DFT results

r2SCAN+rVV10 run on Rb2Zn(SeO3)2 in #166 finished: bulk modulus B0 = 63 GPa
r2SCAN+rVV10 run on Na2Al3F11 in #63 finished: bulk modulus B0 = 68 GPa
r2SCAN+rVV10 run on AgAuS in Pnma finished: bulk modulus B0 = 55 GPa
r²SCAN run on AlB2-type CrB2 in #191, non-spin-polarized finished: bulk modulus B0 = 305 GPa; vs measured: CrB2 (P6/mmm): bulk modulus 228 GPa
GGA-PBE run on CrV3N4 in #187, non-spin-polarized finished: bulk modulus B0 = 338 GPa
r2SCAN+rVV10 run on Li2SiTeO6 in #146 finished: bulk modulus B0 = 108 GPa
r²SCAN run on LiTaS2 in P21/m finished: bulk modulus B0 = 82 GPa
r2SCAN+rVV10 run on CsLuSnS4 in #4 finished: bulk modulus B0 = 27 GPa
r²SCAN run on ReOs4Al3 in #229 finished: bulk modulus B0 = 295 GPa
r2SCAN+rVV10 run on Tl3SbTeSe2 in P31 finished: bulk modulus B0 = 21 GPa
r²SCAN run on Cr6ZnSi in #200 finished: bulk modulus B0 = 15 GPa
r²SCAN run on Li2TaNbO4 in P-6m2 finished: bulk modulus B0 = 171 GPa